Q: What does GGA-PBEsol give for Ta3VNi2 (Fmm2, No. 42)?
A: The density of states within about 0.2 eV of the Fermi level is 1.056 states/eV per atom.

Task: estimate the GGA-PBEsol result for MgYRh2Ga2 (P-3m1, No. 164).
Answer: volume 17.2 Å³/atom

Task: estimate the HSE result for ThCr2Si2-type ScCo2Si2.
Answer: calculated band gap 0.00 eV

Experiment gives C18H16N2O4 (P-1) a volume of 9.92 Å³/atom (293 K, diffraction).
Q: What does PET-OMat-S+D3(BJ) (machine-learned potential) give for C18H16N2O4 (P-1, No. 2)?
A: The volume is 9.4 Å³/atom.

Task: estimate the HSE result for TiNi2Ga (P4/mmm, No. 123).
Answer: bulk modulus 163 GPa

Task: estimate the r²SCAN result for NaLiRaSnSe4 (I-4, No. 82) (under biaxial strain of -2.4% in the (001) plane, other dimensions fixed).
Answer: calculated band gap 2.41 eV

Task: estimate the PET-MAD-S 1.6 (machine-learned potential) result for TlAgPtF6 (P312, No. 149) (remark: without LO-TO splitting).
Answer: highest zone-center phonon 571 cm-1

Task: estimate the GGA-PBEsol result for TiRhAgSn (F-43m, No. 216).
Answer: formation energy -0.36 eV/atom

Q: What does r²SCAN give for TaW2Se4Te2 (P3m1, No. 156) (remark: doubtful: it includes the strain energy of another functional's geometry)?
A: The formation energy is -0.46 eV/atom.

Q: What does HSE give for PbSi8C (R3m, No. 160) (remark: doubtful)?
A: The density of states within about 0.2 eV of the Fermi level is 0.092 states/eV per atom.

Q: What does DD-r²SCANH give for BeHg2Te3 (Cmc21, No. 36)?
A: The onset of strong absorption (10 per μm) is 2.208 eV, the reflectance at 589 nm is 34.32 %, the refractive index at 589 nm is 3.792, the extinction coefficient at 589 nm is 0.360, the refractive index at 193 nm is 1.727 and the extinction coefficient at 193 nm is 2.323.

Task: estimate the SevenNet-l3i5 (machine-learned potential) result for MnPtCo2 (P4/mmm, No. 123).
Answer: formation energy -0.11 eV/atom